Calculated properties

rock-salt EuTe (Fm-3m) by r2SCAN+rVV10 → longitudinal wave velocity v_l 3.30 km s⁻¹, v_T 1.99 km s⁻¹, Θ_D 195 K [measured: Debye temperature = 134 K (NaCl type, diffraction, from X-ray Debye-Waller factors)]
neodymium orthophosphate (NdPO4) (P21/c, No. 14) by LAK → elastic constant C33 202 GPa, elastic constant C44 54.2 GPa, elastic constant C66 51.9 GPa
K2Mg(CO3)2 (R-3m) by r2SCAN, at 300 K with vibrations → atomic volume 12 Å3/atom
zirconium dioxide (ZrO2) (P42/nmc, No. 137) by PBEsol (remark: of the electrons alone, at long wavelengths) → refraction index 2.36, birefringence Δn 0.131 [measured: ZrO2 (baddeleyite, P21/c): size of the birefringence = 0.07 (greatest minus least index); ZrO2 (tetragonal, P42/nmc): refractive index = 2.05 (film, visible region, approximate)]
diboron trisulfide-I by PBE (remark: it relaxed far from the starting structure) → lattice parameter along the a axis 5.043 Å, lattice constant b 10.946 Å, unit-cell parameter c 19.394 Å, beta 90.79 degrees
cryolite-type potassium hexafluoroyttrate (P21/c, No. 14) by HSE06 (remark: the highest polar mode's) → TO phonon frequency at Γ 406 cm-1
Be2C (Fm-3m) by r2SCAN0 → bulk modulus 215 GPa
zinc blende ZnS (F-43m, No. 216) by BLYP → highest zone-centre mode frequency (LO/TO splitting included) 313 cm-1, zone-center LO phonon frequency 313 cm-1 [measured: zone-centre LO phonon = 352 cm⁻¹ (β)]
beta-silver(I) iodide (P63mc, No. 186) by AM05 → elastic constant C33 44.8 GPa, elastic constant C44 6.2 GPa, elastic constant C66 7.0 GPa [measured: C33 = 35.4 GPa (wurtzite, 298 K), C44 = 3.7 GPa (wurtzite, 298 K), C66 = 3.99 GPa (wurtzite, 298 K)]
double perovskite barium zinc tungstate by optB86b-vdW → atomic volume 13 Å3/atom [measured: volume = 13.37 Å³/atom (diffraction)]
strontium gallate (SrGa2O4) (P21/c, No. 14) by HSEsol → atomic volume 14 Å3/atom [measured: volume = 14.42 Å³/atom (diffraction)]
Cs2 Hg1 Se8 Sn3 (P212121, No. 19) by MS2 → formation energy from the elements -0.6 eV atom⁻¹
manganese bromide (MnBr2) (P-3m1, No. 164) by PBE0 → formation energy from the elements -1.3 eV atom⁻¹ [measured: formation enthalpy = -1.32 eV/atom (298 K)]
sillenite-type bismuth silicon oxide by LDA → atomic volume 15 Å3/atom [measured: volume = 15.63 Å³/atom (diffraction)]
TiBr2 (P-3m1) by rev-vdW-DF2 → atomic volume 24 Å3/atom
Au1 Ge1 Y1 (P63mc, No. 186) by revPBE+D3 → longitudinal wave velocity v_l 4.27 km s⁻¹, v_T 2.39 km s⁻¹, Θ_D 291 K [measured: Debye temperature = 289 K (calorimetric, T^3 term of the low-temperature specific heat)]
trirutile cobalt tantalate by BLYP → formation energy from the elements -2.5 eV atom⁻¹
Mn3 O8 Ta2 (I41/a, No. 88) by revTPSS → m_spin(Mn) 4.11 μ_B
Co3 Lu1 (R-3m, No. 166) by B3LYP → formation energy from the elements -0.2 eV atom⁻¹
tetragonal trinickel phosphide by HSEsol → elastic constant C33 340 GPa, elastic constant C44 83.8 GPa, elastic constant C66 90.2 GPa
Ce1 In5 Rh1 (P4/mmm, No. 123) by PBEsol → elastic constant C33 138 GPa, elastic constant C44 48.5 GPa, elastic constant C66 41.7 GPa [measured: C33 = 141.4 GPa (tetragonal HoCoGa5 type, single crystal, 300 K, resonant ultrasound spectroscopy), C44 = 43.4 GPa (tetragonal HoCoGa5 type, single crystal, 300 K, resonant ultrasound spectroscopy), C66 = 41.8 GPa (tetragonal HoCoGa5 type, single crystal, 300 K, resonant ultrasound spectroscopy)]
lead chlorophosphate (Pb5(PO4)3Cl) (P63/m, No. 176) by revPBE+D3 (remark: of the electrons alone, at long wavelengths) → refraction index 2.09, birefringence Δn 0.00363 [measured: refractive index = 2.058 (pyromorphite, at 589 nm), size of the birefringence = 0.012 (pyromorphite, at 589 nm)]
hcp Tm (P63/mmc) by AM05 → atomic volume 29 Å3/atom [measured: volume = 30.10 Å³/atom (diffraction)]
C15 NbCr2 (Fd-3m) by rVV10 → magnetic moment per atom 0.0 μ_B/atom
delafossite silver indium oxide (R-3m, No. 166), structure relaxed at the r²SCAN level by HISS → calculated smallest direct band-gap energy E_g,dir 3.42 eV [measured: smallest direct gap = 3.0 eV (3-layer polytype, powder, diffuse reflectance)]
VOCl (Pmmn) by r2SCAN+U+rVV10 → calculated smallest direct band-gap energy E_g,dir 1.62 eV [measured: optical gap = 2.1 eV (roughly, at an unstated temperature, by optical absorption, on thin flakes)]
defect chalcopyrite cadmium indium telluride by LDA → atomic volume 33 Å3/atom [measured: volume = 34.10 Å³/atom (diffraction)]
orthorhombic silver(I) chromate by HSE06 → formation energy from the elements -0.9 eV atom⁻¹ [measured: formation enthalpy = -712 kJ/mol (298 K)]
chalcopyrite ZnGeP2 (I-42d) by r2SCANh → formation energy from the elements -0.3 eV atom⁻¹ [measured: formation enthalpy = -96.7 kJ/mol]
copper iron sulfide (CuFeS2) (I-42d, No. 122) by r2SCAN (remark: the highest of several in any direction; with PBEsol+U's ε∞) → zone-center LO phonon frequency 383 cm-1
L12 YPd3 by PET-OMATPES (a learned potential that was trained on r2SCAN), at its own relaxed structure and not DFT's → atomic volume 17 Å3/atom [measured: volume = 16.74 Å³/atom (diffraction)]
BaTi5O11 (P21/c) by PBE0 → calculated smallest direct band-gap energy E_g,dir 5.13 eV